* palladium disulfide [Pbca], -1.6% biaxial strain parallel to (001): PBE+D3(BJ) average volume per atom 18.2 Å³ per atom; vs experiment: unstrained PdS2 (Pbca): volume = 18.99 Å³/atom (diffraction)
* K2SbBiO6 [P4/mmm], at 4 GPa: WC average volume per atom 14.0 Å³ per atom